DFT results

With r2SCAN+U, we obtain for a (001) slab of manganese(II) metaphosphate [C2/c] (2 O termination above O and P, from the bulk band edges) an ionization energy of 7.2 eV.
With DFT-HSE06, we obtain for a (001) slab of CrTa₂O₆ [P4₂/mnm] (half a layer of CrO₂ termination above TaO₂, from the bulk band edges) an ionization energy of 4.9 eV.
With DFT-HSE06, we obtain for a (112̄0) slab of MgPdO₃ [R3c] (O termination above 2 O, from the bulk band edges) an ionization energy of 8.3 eV.
With DFT-HSE06, we obtain for a (110) slab of Ag₂MgGeS₄ [I4̄] (half a layer of AgMg termination above S, from the bulk band edges) an ionization energy of 7.0 eV.
Calculations on the (10-2) surface of GdTa3O9 [P21/m] (ending in 2 O over 2 O and O, from the bulk band edges) with DFT-r2SCAN yield an ionization energy of 7.9 eV.
Calculations on a (010) slab of SnGeTe₂ [Pm] (half a layer of SnTe termination above GeTe, from the bulk band edges) with DFT-HSE06 yield an ionization energy of 4.2 eV.
Calculations on a (1̄11) slab of C₁₂H₁₂Br₃N₂Sb [P1̄] (H (out of CH₂) termination above H, half a layer of H, half a layer of H, CH (out of CH₂) and C, from the bulk band edges) with r2SCAN+rVV10 yield an ionization energy of 5.5 eV.
Calculations on a (110) slab of Ga₄GeSb₂Te [I4̄2m] (half a layer of Sb termination above Ga, from the bulk band edges) with r2SCAN+rVV10 yield an ionization energy of 5.0 eV.
Calculations on a (100) slab of lead fluoroberyllate [Pnma] (Pb termination above F, from the bulk band edges) with r2SCAN+rVV10 yield an ionization energy of 6.5 eV.
With DFT-HSE06, we obtain for a (001) slab of Ca₃InP₃ [Pnma] (Ca termination above Ca and P, from the bulk band edges) an ionization energy of 3.0 eV.
Calculations on a (102) slab of Cd₄TeSeS₂ [I4̄2m] (Cd termination above Cd₂TeSeS₂, from the bulk band edges) with DFT-HSE06 yield an ionization energy of 6.2 eV.
Calculations on a (011) slab of barium nitridoborate [P2₁2₁2₁] (Ba termination above N, from the bulk band edges) with DFT-HSE06 yield an ionization energy of 2.8 eV.
With DFT-r2SCAN, we obtain for the (100) surface of SrTi2O5 [Cmcm] (ending in SrTi2O5 over SrTi2O5, from the bulk band edges) an ionization energy of 5.7 eV.
With DFT-HSE06, we obtain for the (103) surface of Sb4Se3S3 [P21/m] (ending in Se over S (out of SbS2), SbSe, 2 Sb, SbS (out of SbS2) and Se, from the bulk band edges) an ionization energy of 5.8 eV.
Calculations on a (102) slab of lanthanum silver oxysulfide [P4/nmm] (AgO termination above S, from the bulk band edges) with DFT-r2SCAN yield an ionization energy of 4.8 eV.
With DFT-HSE06, we obtain for a (112̄0) slab of lanthanum fluoride [P6₃cm] (half a layer of F termination above F, from the bulk band edges) an ionization energy of 10.0 eV. Experiment gives LaF3 (P-3c1) an ionisation energy of 11.7 eV (film, ultraviolet photoemission threshold).
With DFT-HSE06, we obtain for the (011) surface of BaSrTa2O7 [Immm] (ending in half a plane of Sr over 2 O, from the bulk band edges) an ionization energy of 6.8 eV.
With r2SCAN+rVV10, we obtain for a (101̄4) slab of PbSb₂Te₄ [R3̄m] (half a layer of Pb termination above Te, from the bulk band edges) an ionization energy of 4.5 eV.
Calculations on a (011̄20) slab of CdIn₄As₄S [R3m] (CdIn₄As₄S termination above CdIn₄As₄S, from the bulk band edges) with r2SCAN+rVV10 yield an ionization energy of 5.1 eV.
Calculations on a (101̄) slab of monoclinic sodium hexafluorovanadate(III) (F termination above F, from the bulk band edges) with DFT-HSE06 yield an ionization energy of 6.8 eV.
Calculations on a (001) slab of titanium dioxide-II (O termination above Ti, from the bulk band edges) with DFT-r2SCAN yield an ionization energy of 7.4 eV. Experiment gives TiO2 (P42/mnm) an ionisation energy of 7.36 eV (single crystal, (001) face, photoelectron spectroscopy).
With r2SCAN+rVV10, we obtain for a (110) slab of Tl₄Ta₂S₁₁ [P1̄] (TlS₃ termination above Tl, from the bulk band edges) an ionization energy of 5.1 eV.
Calculations on a (101̄) slab of YSc₃O₆ [P2₁/m] (2 O termination above Y, from the bulk band edges) with DFT-HSE06 yield an ionization energy of 5.9 eV.
Calculations on a (010) slab of niobium pentoxide [P1] (O (out of NbO) termination above Nb (out of NbO₂), 2 O (out of NbO₂), Nb (out of NbO) and 2 O, from the bulk band edges) with DFT-r2SCAN yield an ionization energy of 6.3 eV. When Nb2O5 (phase not stated) is measured, the ionisation energy is 7.79 eV.